DFT results

crystal; space group; system; functional; remark; result; experiment
Y7LuC3N; R3m; at 1.5 GPa; DFT (PBEsol); -; density of states within about 0.4 eV of the Fermi energy 0.789 states/eV per atom; -
Co3Mo2Al; P4/mmm; -; DFT (PBEsol); -; "density of states within about 0.2 eV of the Fermi energy 0.486 states/eV per atom; VRH shear modulus G 138.3 GPa; isotropic Young's modulus in the Voigt–Reuss–Hill (VRH) scheme 350.8 GPa; single-crystal elastic constant C11 469.2 GPa; single-crystal elastic constant C12 120.9 GPa; single-crystal elastic constant C13 178.4 GPa"; -
Au2CuSn; P4/mmm; -; HSE06 hybrid DFT; -; "density of states within about 0.2 eV of the Fermi energy 0.261 states/eV per atom; mean Fermi velocity ⟨vF⟩ 12.22 10⁵ m/s"; -
ordered Ba0.8Sr0.2O; I4/m; -; BLYP; doubtful; effective mass of electrons 0.53 m_e; -
Cu6In2SnSb; Pmm2; -; DFT (PBEsol); -; ΔHf 0.06 eV per atom; -
Co2Ni7; P-31m; -; r2SCAN meta-GGA; doubtful: it includes the strain energy of another functional's geometry; ΔHf 0.00 eV per atom; -
ZnTe; P63mc; started as P63mc (form 1); PBEsol+D3; -; volume 27.0 Å3/atom; ZnTe (F-43m): volume = 28.22 Å³/atom (diffraction)
Pt2Pd5; C2/m; -; SevenNet-l3i5 (machine-learned potential); -; incompressibility 196 GPa; -
WO2; Pbcn; on the lattice of SnO2; r2SCAN meta-GGA; -; "reflectivity at 589 nm 44.12 %; optical constant n at 589 nm 3.083; k at 589 nm 2.324; optical constant n at 193 nm 1.870; k at 193 nm 1.042"; -
ZrPd2Si3; I4/mmm; -; optPBE-vdW; -; density of states within about 0.4 eV of the Fermi energy 0.362 states/eV per atom; -
ordered TiW0.5Mo0.5Co4; P3m1; -; AM05; -; magnetization M 0.41 μ_B/atom; -
double perovskite La2FeCoO6; R-3; -0.75% uniaxial strain along [0001]; HSE06 hybrid DFT; -; maximum local spin moment 4.128 Bohr magnetons; -